yttrium aluminum nitride (Y2AlN3) [Immm], +2.4% biaxial strain parallel to (010)
functional: PET-OMat-S (machine-learned potential)
energy difference ΔE with respect to the unstrained lattice: 14.38 meV per atom
average in-plane normal stress (+ tensile, − compressive): 7.007 GPa

potassium zinc fluoride (K3ZnF6) [P-1], +3% biaxial strain parallel to (001)
functional: r²SCAN
remark: doubtful: a missing or small moment may come from starting with too little spin, or none
D(E) averaged from about 0.2 eV below to about 0.2 eV above E_F: 1.004 states/eV per atom

Pb4Sn2SeSTe4 [C2]
functional: PBEsol
remark: doubtful: it relaxed to a cell whose proportions differ from the given one's by over 8%
atomic volume: 30.4 A^3/atom

intermetallic YSc3Ag4 [P4/mmm]
functional: r²SCAN+rVV10
remark: doubtful: it includes the strain energy of another functional's geometry
heat of formation: -0.29 eV/atom

HfCo2Ga [Fm-3m]
functional: PBEsol
net spin moment: 0.25 Bohr magnetons per atom
experiment: saturation moment per atom = 0.15 μB

hafnium zirconium vanadium germanide (HfZr3V4Ge4) [I4mm]
functional: HSE06
heat of formation: -0.80 eV/atom

intermetallic TaRuPtPd [Pmmm]
functional: SCAN
remark: doubtful: it includes the strain energy of another functional's geometry
heat of formation: -0.57 eV/atom

HgBe3S2Se2 [Cmm2]
functional: HSE06
crystal density: 5.092 g cm⁻³
avg. NN distance r_NN: 2.229 Å
lattice constant a: 7.431 Å
lattice constant b: 7.486 Å
cell length c: 5.272 Å
Be–neighbour distance averaged over the 4 closest atoms: 2.220 Å

indium gallium aluminum antimonide (InGaAl2Sb4) [P-4m2]
functional: LDA
atomic volume: 29.5 A^3/atom

intermetallic ZrRuCoAl [F-43m]
functional: HISS
lowest optical phonon frequency at Γ (imaginary shown as negative): 253.6 cm^-1

C3BrN [P2_1/m]
functional: PBEsol+D3
bulk modulus K: 23 GPa

intermetallic BeCdPb2Bi4 [I-4]
functional: r²SCAN+SOC
D(E) averaged from about 0.2 eV below to about 0.2 eV above E_F: 0.209 states/eV per atom

CaCdGe [P4/nmm]
functional: PBEsol
D(E) averaged from about 0.2 eV below to about 0.2 eV above E_F: 0.223 states/eV per atom
G_VRH: 32.66 GPa
Hill-averaged Young's modulus: 81.53 GPa
C11: 106.0 GPa
C12: 21.62 GPa
C13: 32.49 GPa

InAlGa2PSb3 [Cm]
functional: OFR2
calculated band gap E_g: 0.20 eV

MgZn3S2Se2 [P3m1], on the lattice of CdZn3S2Se2
functional: PET-OMAD-S (machine-learned potential)
lowest optical phonon frequency at Γ (imaginary shown as negative): 42.60 cm^-1

intermetallic PdIn2 [Fm-3m]
functional: LDA
atomic volume: 20.7 A^3/atom

intermetallic CaZrIr2 [P4/mmm], -1.5% biaxial strain parallel to (001)
functional: HSE06
energy difference ΔE with respect to the unstrained lattice: 7.559 meV per atom
average in-plane normal stress (+ tensile, − compressive): -4.250 GPa

scheelite-type lead molybdenum oxide, at 12 GPa
functional: r²SCAN
atomic volume: 13.2 A^3/atom
experiment: PbMoO4 (I41/a) at ambient pressure: volume = 14.88 Å³/atom (diffraction)

cubic potassium germanium fluoride
functional: r²SCAN
atomic volume: 15.0 A^3/atom
experiment: K2GeF6 (P-3m1): volume = 14.13 Å³/atom (diffraction)

Ga3PSb2 [P3m1], on the lattice of Ga3PAs2
functional: r²SCAN
avg. NN distance r_NN: 2.376 Å
⟨d⟩ from the Sb site to its 4 NNs: 2.474 Å

scandium titanium bismuth antimonide (Sc2Ti2BiSb) [I4mm]
functional: r²SCAN+rVV10
atomic volume: 21.3 A^3/atom

YScCO [P63mc], on the lattice of YAlCO
functional: PBEsol
remark: without LO-TO splitting
maximum zone-center phonon frequency (no LO-TO splitting): 742 cm^-1

BaHBrCl [Pm]
functional: N12
Γ-point frequency of the computational cell's topmost phonon branch: 4420 cm^-1
alloy formation enthalpy from the P2/m parent compounds BaHBr2 and BaHCl2: 11.74 meV per atom

In2Al2PAs3 [R3m]
functional: SevenNet-0 (machine-learned potential)
remark: without LO-TO splitting
maximum zone-center phonon frequency (no LO-TO splitting): 308 cm^-1